DFT results

compound	space group	system	method	remark	result	measured
tetragonal BaZrO3	No. 140	-	GW (G₀W₀@r²SCAN)	-	calculated bandgap energy 4.95 eV	BaZrO3 (cubic perovskite, Pm-3m): band gap 5.3 eV
orthorhombic Si3GeC4	No. 38	under 12 GPa pressure	LDA	-	calculated lowest direct bandgap 2.467 eV	-
hexagonal CoAl6Ge2	No. 174	uniaxial strain ε = -3% along [11-20]	PBEsol	-	density of electronic states g(E) within roughly 0.2 eV on either side of the Fermi level 0.362 states/eV per atom; energy difference ΔE with respect to the unstrained lattice 3.108 meV/atom; σ (uniaxial, tension positive) -1.775 GPa	-
hexagonal MnPtFe6	No. 187	-	PBEsol	doubtful	lowest Γ-point phonon frequency excluding acoustic modes (imaginary reported as negative) 132.5 1/cm	-
triclinic C10H12N2O4	No. 2	-	rVV10	-	mean atomic volume 8.6 Å3/atom	volume 9.23 Å³/atom (294 K, diffraction)
tetragonal Ni6IrPt	No. 123	-	r2SCAN	-	net magnetic moment μ 0.77 Bohr magnetons per atom	-
trigonal YGeTaO6	No. 149	(0001) biaxial strain, ε = -3%	DD-r²SCANH	-	strong-absorption edge at α = 10 × 10⁴ cm⁻¹ 6.948 eV; reflectance R at λ = 589 nm 9.890 %; optical constant n at 589 nm 1.917; extinction coefficient k at 589 nm 0.000; optical constant n at 193 nm 2.363; extinction coefficient k at 193 nm 0.002	-
tetragonal HfCrN	No. 129	-	PET-OMat-S (machine-learned potential)	-	mean atomic volume 12.0 Å3/atom	-